Computed values

Task: estimate the PET-OMat-S (machine-learned potential) result for FePt3Ni2 in P2/m.
Answer: polycrystalline shear modulus in the Voigt-Reuss-Hill approximation 99.60 GPa, Hill Young's modulus E_H 248.1 GPa, Poisson's ratio from the Hill-averaged bulk and shear moduli 0.246, longitudinal wave speed c_L in a polycrystal 4.314 km/s, transverse sound velocity v_t of the polycrystalline aggregate 2.505 km/s and Debye temperature (elastic) 349.9 K

Q: What does SevenNet-0 (machine-learned potential) give for IrCuAl2 in P3m1?
A: The polycrystalline shear modulus in the Voigt-Reuss-Hill approximation is 34.14 GPa, the Hill Young's modulus E_H is 93.41 GPa, the C11 is 141.9 GPa, the C12 is 84.04 GPa, the C13 is 109.9 GPa and the C33 is 214.5 GPa.

In the lab, Ru (P63/mmc) shows a shear modulus of 168.6 GPa. In the lab, Ru (hcp, P63/mmc) shows a Young's modulus of 432 GPa and a Poisson's ratio of 0.25 (298 K, annealed).
Task: estimate the SevenNet-l3i5 (machine-learned potential) result for face-centered cubic Ru.
Answer: polycrystalline shear modulus in the Voigt-Reuss-Hill approximation 91.82 GPa, Hill Young's modulus E_H 251.3 GPa, C11 393.6 GPa, C12 281.0 GPa, C44 127.4 GPa and Poisson's ratio from the Hill-averaged bulk and shear moduli 0.368

Q: What does MACE-MPA-0 (machine-learned potential) give for Y2TaAsO8 in Cm?
A: The polycrystalline shear modulus in the Voigt-Reuss-Hill approximation is 69.99 GPa, the Hill Young's modulus E_H is 180.9 GPa, the Poisson's ratio from the Hill-averaged bulk and shear moduli is 0.292, the longitudinal wave speed c_L in a polycrystal is 6.198 km/s, the transverse sound velocity v_t of the polycrystalline aggregate is 3.359 km/s and the Debye temperature (elastic) is 480.4 K.

Q: What does EAM (force field) give for Ti2CoCu in P4/mmm?
A: The polycrystalline shear modulus in the Voigt-Reuss-Hill approximation is 32.43 GPa, the Hill Young's modulus E_H is 89.38 GPa, the C11 is 209.5 GPa, the C12 is 37.45 GPa, the C13 is 119.2 GPa and the C33 is 129.4 GPa.

Task: estimate the SevenNet-l3i5 (machine-learned potential) result for Ta7WCN5 in Amm2.
Answer: polycrystalline shear modulus in the Voigt-Reuss-Hill approximation 88.75 GPa, Hill Young's modulus E_H 241.8 GPa, Poisson's ratio from the Hill-averaged bulk and shear moduli 0.362, longitudinal wave speed c_L in a polycrystal 5.202 km/s, transverse sound velocity v_t of the polycrystalline aggregate 2.419 km/s and Debye temperature (elastic) 354.4 K

In the lab, SnO2 (P42/mnm) shows a shear modulus of 101.7 GPa, a Young's modulus of 236 GPa (298 K), a C11 of 261.7 GPa (cassiterite (rutile structure), 298 K), a C12 of 177.2 GPa (cassiterite (rutile structure), 298 K), a C13 of 155.5 GPa (single crystal) and a C33 of 449.6 GPa (single crystal).
Task: estimate the DFT (PBEsol) result for rutile SnO2 in P42/mnm.
Answer: polycrystalline shear modulus in the Voigt-Reuss-Hill approximation 87.75 GPa, Hill Young's modulus E_H 228.2 GPa, C11 228.7 GPa, C12 161.3 GPa, C13 142.9 GPa and C33 402.8 GPa

Q: What does DFT-LDA give for CdI2-type MgCl2?
A: The polycrystalline shear modulus in the Voigt-Reuss-Hill approximation is 15.34 GPa, the Hill Young's modulus E_H is 38.79 GPa, the C11 is 77.37 GPa, the C12 is 20.14 GPa and the C13 is 11.41 GPa.

Task: estimate the EAM (force field) result for Fe2PtNi in Cmmm.
Answer: polycrystalline shear modulus in the Voigt-Reuss-Hill approximation 49.35 GPa, Hill Young's modulus E_H 135.1 GPa, Poisson's ratio from the Hill-averaged bulk and shear moduli 0.369, longitudinal wave speed c_L in a polycrystal 4.301 km/s, transverse sound velocity v_t of the polycrystalline aggregate 1.959 km/s and Debye temperature (elastic) 288.8 K

Q: What does PET-OMat-S (machine-learned potential) give for GeSi3C3Sn in P3m1?
A: The polycrystalline shear modulus in the Voigt-Reuss-Hill approximation is 67.15 GPa, the Hill Young's modulus E_H is 171.5 GPa, the C11 is 220.7 GPa, the C12 is 66.63 GPa, the C13 is 76.93 GPa and the C33 is 278.8 GPa.

Task: estimate the DFT (PBE) result for L12 MnPt3 in Pm-3m (remark: doubtful).
Answer: polycrystalline shear modulus in the Voigt-Reuss-Hill approximation 89.86 GPa, Hill Young's modulus E_H 237.0 GPa and C11 304.9 GPa

Task: estimate the PET-OMat-S (machine-learned potential) result for In3PAsSb in Cm.
Answer: polycrystalline shear modulus in the Voigt-Reuss-Hill approximation 23.41 GPa and Hill Young's modulus E_H 59.87 GPa

Task: estimate the MACE-MPA-0 (machine-learned potential) result for Sr2TiIrO6 in P4/mmm.
Answer: polycrystalline shear modulus in the Voigt-Reuss-Hill approximation 74.44 GPa, Hill Young's modulus E_H 195.1 GPa, C11 269.2 GPa, C12 129.3 GPa, C13 116.5 GPa and C33 278.0 GPa

Task: estimate the MACE-MPA-0 (machine-learned potential) result for BaSeTe in Cc.
Answer: polycrystalline shear modulus in the Voigt-Reuss-Hill approximation 9.09 GPa, Hill Young's modulus E_H 24.52 GPa, Poisson's ratio from the Hill-averaged bulk and shear moduli 0.348, longitudinal wave speed c_L in a polycrystal 2.821 km/s, transverse sound velocity v_t of the polycrystalline aggregate 1.361 km/s and Debye temperature (elastic) 134.6 K

Q: What does PET-OMat-S (machine-learned potential) give for In2HfWO7 in Cm?
A: The polycrystalline shear modulus in the Voigt-Reuss-Hill approximation is 29.30 GPa and the Hill Young's modulus E_H is 80.34 GPa.

Q: What does PET-MAD-S 1.6 (machine-learned potential) give for ordered Rb0.5Na0.5MgF3 in P4/mmm?
A: The polycrystalline shear modulus in the Voigt-Reuss-Hill approximation is 46.51 GPa, the Hill Young's modulus E_H is 116.6 GPa, the C11 is 148.4 GPa, the C12 is 48.88 GPa, the C13 is 41.29 GPa and the C33 is 149.0 GPa.

Experimentally, MnTe (F-43m) has a Young's modulus of 34 GPa (film, nanoindentation on the). Experimentally, MnTe (hexagonal NiAs type, P63/mmc) has an ordered moment of 4.8 μB (for Mn, neutron diffraction). Experimentally, MnTe (hexagonal, P63/mmc) has a longitudinal speed of sound of 3.42 km/s (82 K, in 40 kOe magnetic field) and a transverse speed of sound of 1.83 km/s (81 K, in 40 kOe magnetic field).
Task: estimate the DFT (PBEsol) result for MnTe in I-4m2.
Answer: polycrystalline shear modulus in the Voigt-Reuss-Hill approximation 9.11 GPa, Hill Young's modulus E_H 25.47 GPa, max. atomic spin moment m_s 4.023 Bohr magnetons, Poisson's ratio from the Hill-averaged bulk and shear moduli 0.397, longitudinal wave speed c_L in a polycrystal 3.197 km/s and transverse sound velocity v_t of the polycrystalline aggregate 1.319 km/s

Task: estimate the SevenNet-0 (machine-learned potential) result for CoCuIn2 in P4/mmm (remark: not the ground state; doubtful: it relaxed to a cell whose proportions differ from the given one's by over 8%).
Answer: polycrystalline shear modulus in the Voigt-Reuss-Hill approximation 18.33 GPa, Hill Young's modulus E_H 52.13 GPa, C11 123.0 GPa, C12 108.5 GPa, C13 104.7 GPa and C33 125.6 GPa

As measured, BaSnO3 (Pm-3m) has a shear modulus of 99.9 GPa (cubic, ceramic) and a Young's modulus of 244 GPa (cubic, ceramic).
Q: What does MACE-MPA-0+D3(BJ) (machine-learned potential) give for cubic BaSnO3 (initially P4mm)?
A: The polycrystalline shear modulus in the Voigt-Reuss-Hill approximation is 87.54 GPa, the Hill Young's modulus E_H is 217.4 GPa, the C11 is 264.3 GPa, the C12 is 78.50 GPa, the C44 is 84.14 GPa and the total-energy difference E − E_Pm-3m is 0.00 meV/atom.

Q: What does PET-MAD-S 1.6 (machine-learned potential) give for BaLaAuSi3 in Amm2?
A: The polycrystalline shear modulus in the Voigt-Reuss-Hill approximation is 36.40 GPa, the Hill Young's modulus E_H is 92.67 GPa, the Poisson's ratio from the Hill-averaged bulk and shear moduli is 0.273, the longitudinal wave speed c_L in a polycrystal is 4.269 km/s, the transverse sound velocity v_t of the polycrystalline aggregate is 2.385 km/s and the Debye temperature (elastic) is 273.6 K.

Q: What does PET-OMat-S (machine-learned potential) give for CsCl-type MnRh?
A: The polycrystalline shear modulus in the Voigt-Reuss-Hill approximation is 85.22 GPa, the Hill Young's modulus E_H is 213.8 GPa, the C11 is 247.6 GPa, the C12 is 93.77 GPa, the C44 is 91.26 GPa and the Poisson's ratio from the Hill-averaged bulk and shear moduli is 0.254.

Q: What does DFT (PBEsol) give for ordered In0.5Al0.5P0.5As0.5 in Pmm2?
A: The polycrystalline shear modulus in the Voigt-Reuss-Hill approximation is 34.88 GPa, the Hill Young's modulus E_H is 89.70 GPa, the Poisson's ratio from the Hill-averaged bulk and shear moduli is 0.286, the Vickers hardness (empirical model) is 5.267 GPa and the longitudinal wave speed c_L in a polycrystal is 5.212 km/s.

Task: estimate the PET-MAD-S 1.6 (machine-learned potential) result for YAgMg in P-62m (same cell size and shape as YAgGe).
Answer: polycrystalline shear modulus in the Voigt-Reuss-Hill approximation 23.97 GPa, Hill Young's modulus E_H 65.67 GPa, C11 108.0 GPa, C12 66.70 GPa, C13 78.20 GPa and C33 94.24 GPa

Q: What does SevenNet-l3i5 (machine-learned potential) give for ordered Hf0.125Zr0.75Ti0.125N in P2/m?
A: The polycrystalline shear modulus in the Voigt-Reuss-Hill approximation is 122.6 GPa, the Hill Young's modulus E_H is 314.8 GPa, the Poisson's ratio from the Hill-averaged bulk and shear moduli is 0.284, the longitudinal wave speed c_L in a polycrystal is 7.250 km/s, the transverse sound velocity v_t of the polycrystalline aggregate is 3.984 km/s and the Debye temperature (elastic) is 579.1 K.

Task: estimate the DFT (PBE) result for CaSiO3 in Pm-3m (same cell size and shape as PbSiO3).
Answer: polycrystalline shear modulus in the Voigt-Reuss-Hill approximation 100.2 GPa, Hill Young's modulus E_H 237.5 GPa, C11 190.4 GPa, C12 93.76 GPa and C44 162.4 GPa

Task: estimate the MACE-MPA-0 (machine-learned potential) result for ordered Ga0.5Al0.5Bi in Cm.
Answer: polycrystalline shear modulus in the Voigt-Reuss-Hill approximation 17.30 GPa, Hill Young's modulus E_H 45.93 GPa, Poisson's ratio from the Hill-averaged bulk and shear moduli 0.327, longitudinal wave speed c_L in a polycrystal 3.225 km/s, transverse sound velocity v_t of the polycrystalline aggregate 1.634 km/s and Debye temperature (elastic) 170.1 K

Experimentally, PbZrO3 (cubic perovskite, Pm-3m) at ambient pressure has a C11 of 212.3 GPa (single crystal, paraelectric phase, about 151 K above the antiferroelectric transition, Brillouin light scattering) and a C44 of 62.6 GPa (single crystal, paraelectric phase, close to the antiferroelectric transition temperature, Brillouin light scattering).
Q: What does DFT (PBE) give for PbZrO3 in Pm-3m (at 5 GPa)?
A: The polycrystalline shear modulus in the Voigt-Reuss-Hill approximation is 85.04 GPa, the Hill Young's modulus E_H is 219.9 GPa, the C11 is 333.1 GPa, the C12 is 99.39 GPa and the C44 is 68.61 GPa.

Task: estimate the PET-OMat-S (machine-learned potential) result for NbW2C3 in P63/mmc.
Answer: polycrystalline shear modulus in the Voigt-Reuss-Hill approximation 72.53 GPa, Hill Young's modulus E_H 198.9 GPa and Poisson's ratio from the Hill-averaged bulk and shear moduli 0.371

Task: estimate the PET-MAD-S 1.6 (machine-learned potential) result for HfNb4C2N3 in R3m.
Answer: polycrystalline shear modulus in the Voigt-Reuss-Hill approximation 118.8 GPa, Hill Young's modulus E_H 310.5 GPa, C11 420.5 GPa, C12 183.1 GPa, C13 207.4 GPa and C33 376.5 GPa

Task: estimate the GFN1-xTB (tight binding) result for InGaAlP3 in Cc.
Answer: polycrystalline shear modulus in the Voigt-Reuss-Hill approximation 34.43 GPa, Hill Young's modulus E_H 89.07 GPa, max. Γ phonon freq. (computed cell) 404.6 cm^-1 and energy relative to the Cm ordering with 71% unlike pairs -2.207 meV/atom

Q: What does PET-MAD-S 1.6 (machine-learned potential) give for ordered Si0.5Ge0.5 in P63/mmc?
A: The polycrystalline shear modulus in the Voigt-Reuss-Hill approximation is 32.68 GPa, the Hill Young's modulus E_H is 86.79 GPa and the total-energy difference E − E_P3m1 is 477.4 meV/atom.

Q: What does SevenNet-0 (machine-learned potential) give for Ba2HfNbO6 in P4/mmm?
A: The polycrystalline shear modulus in the Voigt-Reuss-Hill approximation is 76.87 GPa, the Hill Young's modulus E_H is 197.9 GPa, the C11 is 276.1 GPa, the C12 is 92.57 GPa, the C13 is 95.62 GPa and the C33 is 278.4 GPa.